Computed values

crystal; space group; system; method; result; expt.
AgInSnTe4; I-4, tetragonal; -; r2SCAN; "a-axis lattice constant 6.316 angstrom; unit-cell parameter c 12.36 angstrom"; -
Cu4In2Al2S6TeSe; P1; -; PET-OMat-S (machine-learned potential); compression modulus 65 GPa; -
Rh4Bi3PS4; R3, rhombohedral; -; PBEsol; V/N 18.2 A^3/atom; -
beta-tellurium trioxide; -; substitutional Sn impurity at the Te site (Sn_Te), 1 in every 8 substituted; HSE06; "theoretical widest DOS gap near the Fermi level EF 2.271 eV; theoretical HOMO-LUMO energy gap ΔEHL 0.000 eV; M_tot per cell 2 μB; largest on-site spin moment 0.242 μB"; undoped TeO3 (VF3-type rhombohedral (phase I, beta-TeO3), R-3c): band gap 3.25 eV (powder)
niobium dicarbide; P63/mmc, hexagonal; -; PBEsol; V/N 9.0 A^3/atom; -
ZrRh3Zn2; P-3m1, trigonal; substitutional Hf impurity at the Zr site (Hf_Zr), 1 in every 6 substituted; r2SCAN+SOC; N(E) within ~0.4 eV of EF 0.350 states/eV per atom; -
AcLaS4; -; (010) slab, ~8 Å thick, indexed on the ordered crystal's axes, outermost Ac replaced by Y; SOGGA; E_vac − E_CBM 3.35 eV; -
(001) PtCu2 surface; I41/amd, tetragonal; 11.1 Å thick; PBEsol; E_vac − EF 5.38 eV; -
KLi3Ta4O12; Im-3, cubic; -; r2SCAN; a-axis lattice constant 7.617 angstrom; -
(110) Sc5Ag4Al surface; P4/mmm, tetragonal; 9.6 Å thick; HSE06; N(E) within ~0.2 eV of EF 0.671 states/eV per atom; -
Y3AlN; Pm-3m, cubic; substitutional Zn impurity at the Al site (Zn_Al), 1 in every 7 substituted; r2SCAN+rVV10; N(E) within ~0.4 eV of EF 0.361 states/eV per atom; -
(100) AuInTe2 surface; P21, monoclinic; 20.5 Å thick; optB88-vdW; E_vac − E_CBM 4.84 eV; -